DFT results

| Formula | Symmetry | System | observed | Method | Result |
|---|---|---|---|---|---|
| Ba₂Cu₂Cd₂S₅ | C2/m | -1% uniaxial strain along [001] | - | DFT-r2SCAN | lattice constant a 14.72 Å; lattice constant b 4.108 Å; lattice constant c 9.113 Å; density 5.160 g/cm³; mean distance to the nearest neighbour 2.523 Å; shortest distance from Cu to its first shell of neighbours 2.281 Å |
| CdSnSiO5 | C2/c | - | - | DFT-r2SCAN | lattice constant a 6.763 Å; lattice constant b 8.711 Å; lattice constant c 7.271 Å; density 5.771 g/cm³; mean distance to the nearest neighbour 1.786 Å; β of the conventional cell 114.3 ° |
| TiSi2-type RuAl₂ | - | - | a = 4.716, b = 8.011, c = 8.788 Å (powder, X-ray Rietveld refinement, on the paper's own axes), density = 6.206 g/cm³ (X-ray) | DFT-r2SCAN | lattice constant a 4.707 Å; lattice constant b 7.979 Å; lattice constant c 8.783 Å; density 6.244 g/cm³; mean distance to the nearest neighbour 2.570 Å; shortest distance from Al to its first shell of neighbours 2.570 Å |
| Ti₂MoCu | P4/mmm | - | - | DFT-r2SCAN | lattice constant a 3.174 Å; lattice constant c 5.983 Å; density 7.030 g/cm³; mean distance to the nearest neighbour 2.689 Å |
| Al₂Se₅ | C2/m | -2% uniaxial strain along [010] | - | r2SCAN+D3(BJ) | lattice constant a 12.80 Å; lattice constant b 3.699 Å; lattice constant c 9.100 Å; density 4.317 g/cm³; mean distance to the nearest neighbour 2.406 Å; shortest distance from Se to its first shell of neighbours 2.334 Å |
| ordered PbS₀.₃₇₅Se₀.₁₂₅Te₀.₅ | R3̄m | - | - | DFT-r2SCAN | lattice constant a 8.881 Å; lattice constant c 21.72 Å; density 7.869 g/cm³; mean distance to the nearest neighbour 3.086 Å |
| K₂NaH₂F | Cm | +2.4% biaxial strain in the (001) plane | - | DFT-r2SCAN | lattice constant a 19.84 Å; lattice constant b 3.814 Å; lattice constant c 6.456 Å; density 1.769 g/cm³; mean distance to the nearest neighbour 2.550 Å; shortest distance from K to its first shell of neighbours 2.579 Å |
| ScGaAlN₃ | P3m1 | -0.75% biaxial strain in the (0001) plane | - | DFT-r2SCAN | lattice constant a 3.004 Å; lattice constant c 7.365 Å; density 5.300 g/cm³; mean distance to the nearest neighbour 2.100 Å; shortest distance from Al to its first shell of neighbours 2.071 Å; longest distance from Al to its first shell of neighbours 2.071 Å |
| ordered Sc₀.₅Ga₀.₂₅Al₀.₂₅N | P4/mmm | +1.2% biaxial strain in the (001) plane | - | DFT-HSE06 | lattice constant a 3.105 Å; lattice constant c 8.635 Å; density 4.840 g/cm³; mean distance to the nearest neighbour 2.131 Å; shortest distance from N to its first shell of neighbours 2.090 Å; longest distance from N to its first shell of neighbours 2.227 Å |
| Mg₄IrRhSn₂ | P6̄m2 | - | - | DFT-r2SCAN | lattice constant a 4.530 Å; lattice constant c 8.637 Å; density 6.812 g/cm³; mean distance to the nearest neighbour 2.716 Å |
| Ca2RhZn3 | R-3m | - | - | DFT-r2SCAN | lattice constant a 5.382 Å; lattice constant c 13.32 Å; density 5.652 g/cm³; mean distance to the nearest neighbour 2.847 Å |
| ScCuSi | Cmcm | - | ScCuSi (TiNiSi type, Pnma): density = 4.81 g/cm³ (X-ray density, X-ray diffraction) | DFT-r2SCAN | lattice constant a 4.040 Å; lattice constant b 6.986 Å; lattice constant c 6.752 Å; density 4.761 g/cm³; mean distance to the nearest neighbour 2.512 Å; mean distance from Sc to its 12 nearest neighbours 2.878 Å |
| ScBrI₂ | C2/m | at 6 GPa | - | HSE06+D3 | lattice constant a 11.89 Å; lattice constant b 5.553 Å; lattice constant c 7.552 Å; density 5.380 g/cm³; mean distance to the nearest neighbour 2.691 Å; shortest distance from Sc to its first shell of neighbours 2.596 Å |
| wurtzite AlN | P63mc | -0.75% biaxial strain in the (11-20) plane | unstrained AlN (P63mc): density = 3.255 g/cm³ (ceramic, 98-99.8% purity); unstrained AlN (wurtzite, P63mc): a = 3.112 Å | DFT-r2SCAN | lattice constant a 3.093 Å; lattice constant c 4.941 Å; density 3.305 g/cm³; mean distance to the nearest neighbour 1.880 Å; shortest distance from Al to its first shell of neighbours 1.880 Å; longest distance from Al to its first shell of neighbours 1.892 Å |
| Cu₄Si | I4/m | - | Cu4Si (phase not stated): density = 7.53 g/cm³ | DFT-r2SCAN | lattice constant a 5.616 Å; lattice constant c 3.667 Å; density 8.104 g/cm³; mean distance to the nearest neighbour 2.469 Å; shortest distance from Cu to its first shell of neighbours 2.469 Å; longest distance from Cu to its first shell of neighbours 2.567 Å |
| Ba₄MgSe₅ | R3̄m | - | - | DFT-r2SCAN | lattice constant a 4.538 Å; lattice constant c 55.68 Å; density 4.858 g/cm³; mean distance to the nearest neighbour 3.185 Å |
| ordered Ba₀.₅Sr₀.₅InAl | P4mm | - | - | DFT-r2SCAN | lattice constant a 4.744 Å; lattice constant c 8.034 Å; density 4.670 g/cm³; mean distance to the nearest neighbour 3.086 Å; mean distance from In to its 4 nearest neighbours 2.901 Å |
| ScCo2Sn | Fm-3m | at 20 GPa | ScCo2Sn (Fm-3m) at ambient pressure: a = 6.188 Å (diffraction) | DFT-r2SCAN | lattice constant a 5.957 Å; density 8.845 g/cm³; mean distance to the nearest neighbour 2.580 Å; shortest distance from Sc to its first shell of neighbours 2.580 Å; longest distance from Sc to its first shell of neighbours 2.580 Å; change in volume -10.36 % |
| Ti₃Co₂Cu₃ | P6̄2m | - | - | DFT-r2SCAN | lattice constant a 6.542 Å; lattice constant c 2.850 Å; density 7.106 g/cm³; mean distance to the nearest neighbour 2.462 Å |
| In3Ga2P3As2 | Imm2 | +2% biaxial strain in the (001) plane | - | DFT-HSE06 | lattice constant a 4.181 Å; lattice constant b 4.181 Å; lattice constant c 28.63 Å; density 4.822 g/cm³; mean distance to the nearest neighbour 2.504 Å; shortest distance from In to its first shell of neighbours 2.557 Å |
| NiSn₄ | I4/mmm | -1.2% biaxial strain in the (001) plane | - | DFT-r2SCAN | lattice constant a 4.333 Å; lattice constant c 12.37 Å; density 7.632 g/cm³; mean distance to the nearest neighbour 2.685 Å; shortest distance from Sn to its first shell of neighbours 2.685 Å; longest distance from Sn to its first shell of neighbours 3.174 Å |
| CaAl2Si2-type BaCd2As2 | P-3m1 | at 0.5 GPa | BaCd2As2 (P-3m1) at ambient pressure: a = 4.516 Å (powder, Guinier X-ray diffraction) | DFT-r2SCAN | lattice constant a 4.537 Å; lattice constant c 7.711 Å; density 6.186 g/cm³; mean distance to the nearest neighbour 2.860 Å; shortest distance from As to its first shell of neighbours 2.747 Å; longest distance from As to its first shell of neighbours 2.823 Å |
| AlB₂N₃ | Imm2 | at 8 GPa | - | DFT-r2SCAN | lattice constant a 2.699 Å; lattice constant b 8.114 Å; lattice constant c 3.884 Å; density 3.539 g/cm³; mean distance to the nearest neighbour 1.603 Å; shortest distance from B to its first shell of neighbours 1.560 Å |
| Ag2In2SeS3 | C2 | - | - | DFT-HSE06 | lattice constant a 12.92 Å; lattice constant b 5.944 Å; lattice constant c 6.008 Å; density 5.027 g/cm³; mean distance to the nearest neighbour 2.516 Å; β of the conventional cell 117.3 ° |